Simulation summary

| Compound | Symmetry | System | Functional | Remark | Result | observed |
|---|---|---|---|---|---|---|
| SSe3Ti2 | No. 156 | - | PBE+D3(BJ) | - | electronic DOS in a window of about ±0.4 eV centered on the Fermi energy 0.297 states/eV per atom | - |
| PtSn4 | No. 68 | - | GGA-PBEsol | doubtful | electronic DOS in a window of about ±0.4 eV centered on the Fermi energy 0.391 states/eV per atom | - |
| IrPt3Si4 | No. 6 | gallium-on-silicon substitution (site 1 of 4), 25% Ga-doped | r²SCAN | - | electronic DOS in a window of about ±0.4 eV centered on the Fermi energy 0.167 states/eV per atom | - |
| MoN2Nb | No. 187 | tungsten-on-molybdenum substitution, substituted fraction x = 1/9 | r²SCAN | - | electronic DOS in a window of about ±0.4 eV centered on the Fermi energy 0.554 states/eV per atom | - |
| fluorite-type cobalt disilicide | - | germanium-on-silicon substitution, 6.25% Ge-doped | GGA-PBEsol | - | electronic DOS in a window of about ±0.4 eV centered on the Fermi energy 0.353 states/eV per atom | - |
| MoNbTe4 | No. 187 | neutral vacant niobium site, 24-atom host supercell | r²SCAN | - | electronic DOS in a window of about ±0.4 eV centered on the Fermi energy 0.293 states/eV per atom | - |
| dhcp Al | P63/mmc | neutral N interstitial, 48-atom cell | r2SCAN+D4 | - | electronic DOS in a window of about ±0.4 eV centered on the Fermi energy 0.330 states/eV per atom | - |
| Hf2N3Ti | No. 155 | - | MS2 | - | electronic DOS in a window of about ±0.4 eV centered on the Fermi energy 0.663 states/eV per atom | - |
| S2SeSn2Te | No. 1 | bromine-on-sulfur substitution (site 4 of 4), substituted fraction x = 1/8 | rVV10 | - | electronic DOS in a window of about ±0.4 eV centered on the Fermi energy 0.334 states/eV per atom | - |
| orthorhombic chromium monoboride | - | copper-on-chromium substitution, substituted fraction x = 1/12 | revTPSS | - | electronic DOS in a window of about ±0.4 eV centered on the Fermi energy 0.639 states/eV per atom | - |
| RhB | P63/mmc | - | GGA-PBE | - | electronic DOS in a window of about ±0.4 eV centered on the Fermi energy 0.134 states/eV per atom | - |
| PtSeTe | No. 156 | - | GGA-PBEsol | doubtful | electronic DOS in a window of about ±0.4 eV centered on the Fermi energy 0.330 states/eV per atom | - |
| C2WZr | No. 187 | - | revPBE | - | electronic DOS in a window of about ±0.4 eV centered on the Fermi energy 0.573 states/eV per atom | - |
| IrWO5 | Amm2 | Nb substituting for W, 1 in 4 | GGA-PBE | - | electronic DOS in a window of about ±0.4 eV centered on the Fermi energy 0.262 states/eV per atom | - |
| AsLa2P3Pd4 | No. 38 | - | LDA | - | electronic DOS in a window of about ±0.4 eV centered on the Fermi energy 0.311 states/eV per atom; energy of mixing ΔE_mix (reference states: LaPd2As2 and LaPd2P2, both in space group I4/mmm) 1.353 meV atom⁻¹ | - |
| Nb2S3Se | No. 156 | - | GFN1-xTB (tight binding) | - | electronic DOS in a window of about ±0.4 eV centered on the Fermi energy 0.976 states/eV per atom | - |
| CuFPSn | No. 123 | neutral tin on the copper site, 32-atom host supercell | GGA-PBE | - | electronic DOS in a window of about ±0.4 eV centered on the Fermi energy 0.219 states/eV per atom | - |
| AuPt | No. 166 | neutral interstitial nitrogen atom, 32-atom host supercell | GGA-PBEsol | - | electronic DOS in a window of about ±0.4 eV centered on the Fermi energy 0.556 states/eV per atom | - |
| Al8CoCu2Ru | No. 139 | - | GGA-PBEsol | - | electronic DOS in a window of about ±0.4 eV centered on the Fermi energy 0.507 states/eV per atom; energy of mixing ΔE_mix (reference states: RuCuAl4 and CoCuAl4, both in space group P4/mmm) 5.132 meV atom⁻¹ | - |
| As3PSn4 | No. 221 | - | r2SCAN+D3(BJ)-ATM | - | electronic DOS in a window of about ±0.4 eV centered on the Fermi energy 0.314 states/eV per atom | - |
| HgSeSnTe | No. 6 | subjected to -1.6% equibiaxial strain parallel to (100), a {100} plane of the underlying tetragonal lattice | r²SCAN | - | electronic DOS in a window of about ±0.4 eV centered on the Fermi energy 0.326 states/eV per atom | - |
| Hf2Pd | No. 225 | neutral vacant palladium site, 24-atom host supercell | r2SCAN+D3(BJ) | - | electronic DOS in a window of about ±0.4 eV centered on the Fermi energy 1.181 states/eV per atom | - |
| C40 niobium disilicide | - | - | rev-vdW-DF2 | - | electronic DOS in a window of about ±0.4 eV centered on the Fermi energy 0.319 states/eV per atom | - |
| Co7Si6Zr4 | No. 229 | hafnium-on-zirconium substitution, substituted fraction x = 1/8 | GGA-PBEsol | - | electronic DOS in a window of about ±0.4 eV centered on the Fermi energy 0.529 states/eV per atom | - |
| Cu7Ni | No. 225 | neutral vacant nickel site, 32-atom host supercell | SCAN | - | electronic DOS in a window of about ±0.4 eV centered on the Fermi energy 0.363 states/eV per atom | - |
| Pd5Ti3 | No. 123 | - | r²SCAN | - | electronic DOS in a window of about ±0.4 eV centered on the Fermi energy 0.710 states/eV per atom | - |
| 1T'-molybdenum ditelluride | - | bismuth-on-tellurium substitution (site 2 of 4), 12.5% Bi-doped | rev-vdW-DF2 | - | electronic DOS in a window of about ±0.4 eV centered on the Fermi energy 0.432 states/eV per atom | - |
| AuNiO2 | P-4m2 | - | BLYP | - | electronic DOS in a window of about ±0.4 eV centered on the Fermi energy 0.627 states/eV per atom | - |
| CuIn4Mn | No. 97 | - | GGA-PBEsol | not the ground state | electronic DOS in a window of about ±0.4 eV centered on the Fermi energy 0.595 states/eV per atom; spin polarisation near the Fermi level -18.98 %; maximum local spin moment 2.583 μB | - |
| Co3NiSi8 | Pm-3m | As substituting for Si, 6.25% As | GGA-PBEsol | - | electronic DOS in a window of about ±0.4 eV centered on the Fermi energy 0.248 states/eV per atom | - |
| Al5Ga | No. 12 | neutral vacant aluminum site (site 3 of 3), 36-atom host supercell | GGA-PBEsol | - | electronic DOS in a window of about ±0.4 eV centered on the Fermi energy 0.401 states/eV per atom | - |
| L12 Fe3Ge | - | - | LAK | - | electronic DOS in a window of about ±0.4 eV centered on the Fermi energy 0.378 states/eV per atom; spin polarisation near the Fermi level -3.09 %; maximum local spin moment 2.723 μB | ordered moment = 2.2 μB (for Fe, magnetization and Mossbauer spectroscopy) |